{"compound": "TaTiCo", "space_group": "Ima2", "method": "PET-OMAD-S (machine-learned potential)", "average volume per atom [Å3/atom]": 14.6}
{"compound": "orthorhombic BaCaMgTe3", "space_group": "Cmcm", "method": "DFT (PBEsol)", "average volume per atom [Å3/atom]": 33.1}
{"compound": "HgZn4SeTe4", "space_group": "Cm", "system": "+1.5% biaxial strain in the (001) plane", "method": "Stillinger-Weber (force field)", "energy difference ΔE with respect to the unstrained lattice [meV/atom]": 2.926, "mean in-plane stress σ∥ (positive = tensile) [GPa]": 1.112}
{"compound": "orthorhombic NbWAlCu", "space_group": "Pmm2", "method": "r2SCAN meta-GGA", "average volume per atom [Å3/atom]": 15.2}
{"compound": "monoclinic SrCa4CdSe6", "space_group": "C2/m", "method": "HSE06 hybrid DFT", "unit cell dimension a [Å]": 7.274, "lattice parameter b [Å]": 12.71, "lattice parameter c [Å]": 7.270, "density [g cm⁻³]": 4.359, "nearest-neighbor distance averaged over all atoms [Å]": 2.919, "conventional unit-cell parameter β [deg]": 109.0}
{"compound": "FeB-type HfSi", "space_group": "Pnma", "system": "at p = 2.5 GPa", "method": "DFT-LDA", "electronic DOS in a window of about ±0.2 eV centered on the Fermi energy [states/eV per atom]": 0.229}
{"compound": "MgScSe2", "space_group": "P4/mmm", "method": "DFT (PBEsol)", "c13 [GPa]": 30.21, "c33 [GPa]": 153.2, "c44 [GPa]": 24.46, "direction-averaged ωp [eV]": 4.566, "unscreened plasma energy in the basal plane [eV]": 4.713, "intraband plasma frequency ωp (E ∥ c) [eV]": 4.259}
{"compound": "trigonal CaTa2O6", "space_group": "P-31m", "method": "DFT-LDA", "average volume per atom [Å3/atom]": 12.7, "experiment": "CaTa2O6 (Pnma): volume 12.41 Å³/atom (diffraction)"}
{"compound": "hcp Ag", "system": "applied [11-20]–[0001] shear of +0.75%", "method": "PET-OMAD-S (machine-learned potential)", "energy difference ΔE with respect to the unstrained lattice [meV/atom]": 0.128, "σ_shear [GPa]": 0.299}
{"compound": "triclinic Ag2TlGaSSe3", "space_group": "P1", "method": "PET-OMAD-S (machine-learned potential)", "heat of formation [eV/atom]": -0.29}
{"compound": "half-Heusler TiCoAs", "system": "at p = 12 GPa", "method": "HSE06 hybrid DFT", "calculated band gap [eV]": 1.88}
{"compound": "tetragonal ZrTa2PdZn2", "space_group": "I4mm", "method": "vdW-DF-C09", "remark": "doubtful: it includes the strain energy of another functional's geometry", "mixing enthalpy with respect to P4/mmm Zr3PdZn2 and P4/mmm Ta3PdZn2 [meV/atom]": 18.45}
{"compound": "monoclinic LiAg2NbSe3S", "space_group": "Cm", "method": "vdW-DF3-opt1", "calculated band gap [eV]": 1.19}
{"compound": "tetragonal MoIrPt", "space_group": "I4mm", "method": "DFT (PBEsol)", "remark": "without LO-TO splitting", "maximum zone-center phonon frequency (no LO-TO splitting) [cm⁻¹]": 241}
{"compound": "rhombohedral MgCdZnS3", "space_group": "R3m", "method": "r2SCAN meta-GGA", "min. optical phonon freq. at Γ (imag. as negative) [cm⁻¹]": 45.00, "average high-frequency dielectric constant": 4.818, "orientationally averaged refractive index in the long-wavelength limit": 2.195, "double refraction (ne − no)": -0.005}
{"compound": "rhombohedral Be2Zn3Se4Te", "space_group": "R3m", "method": "SevenNet-0 (machine-learned potential)", "average volume per atom [Å3/atom]": 22.2}
{"compound": "cubic ZrOsIrAl", "space_group": "F-43m", "method": "DFT (PBEsol)", "heat of formation [eV/atom]": -0.73}
{"compound": "Sr2ZnCd3Ge2Si2", "space_group": "C2", "method": "SOGGA", "electronic DOS in a window of about ±0.4 eV centered on the Fermi energy [states/eV per atom]": 0.297}
{"compound": "WMoIrCo", "space_group": "Pmmm", "system": "on the lattice of WMoIrPt", "method": "DFT (PBEsol)", "remark": "without LO-TO splitting", "maximum zone-center phonon frequency (no LO-TO splitting) [cm⁻¹]": 193}
{"compound": "CsLiHfBr4Cl2", "space_group": "C2", "method": "PET-MAD-S 1.6 (machine-learned potential)", "remark": "without LO-TO splitting", "maximum zone-center phonon frequency (no LO-TO splitting) [cm⁻¹]": 295}
{"compound": "SrHfF6", "space_group": "R-3m", "method": "r2SCAN meta-GGA", "effective mass of electrons [mₑ]": 0.79}
{"compound": "Al5As2Sb3", "space_group": "R-3m", "system": "-3% biaxial strain in the (11-20) plane", "method": "DFT (PBEsol)", "electronic DOS in a window of about ±0.2 eV centered on the Fermi energy [states/eV per atom]": 0.410, "mean in-plane stress σ∥ (positive = tensile) [GPa]": -3.668}
{"compound": "trigonal ScZrSnC", "space_group": "P-3m1", "method": "r2SCAN+SOC", "electronic DOS in a window of about ±0.2 eV centered on the Fermi energy [states/eV per atom]": 0.422}
{"compound": "Zr4P2Se3S", "space_group": "Pm", "system": "-0.75% uniaxial strain along [100]", "method": "MS-B86bl", "remark": "doubtful", "electronic DOS in a window of about ±0.2 eV centered on the Fermi energy [states/eV per atom]": 0.336}
{"compound": "tetragonal Y3InSc4Te4", "space_group": "I4mm", "method": "r2SCAN+rVV10", "calculated band gap [eV]": 0.00}
{"compound": "trigonal RbMgInBr6", "space_group": "P312", "method": "PET-OMAD-S (machine-learned potential)", "B0 [GPa]": 15}
{"compound": "monoclinic GdTaO4", "space_group": "P2/c", "method": "r2SCAN meta-GGA", "remark": "without LO-TO splitting", "maximum zone-center phonon frequency (no LO-TO splitting) [cm⁻¹]": 808}
{"compound": "MgCd2Te3", "space_group": "Cmc21", "system": "-2.25% uniaxial strain along [001]", "method": "DSH", "calculated band gap [eV]": 2.60}
{"compound": "trigonal Sr3As2", "space_group": "P-3m1", "method": "WC", "remark": "doubtful: it relaxed to a cell whose proportions differ from the given one's by over 8%", "average volume per atom [Å3/atom]": 32.5}
{"compound": "orthorhombic Ba3SrHf4O12", "space_group": "Amm2", "system": "(001) plane strained biaxially by +3.6%", "method": "r2SCAN meta-GGA", "remark": "doubtful", "average volume per atom [Å3/atom]": 15.1}
{"compound": "monoclinic Sr2MgTeO6", "space_group": "C2/m", "method": "SevenNet-0+D3(BJ) (machine-learned potential)", "average volume per atom [Å3/atom]": 12.6}
{"compound": "cubic Nb3W", "space_group": "Fm-3m", "method": "DFT (PBEsol)", "B0 [GPa]": 214}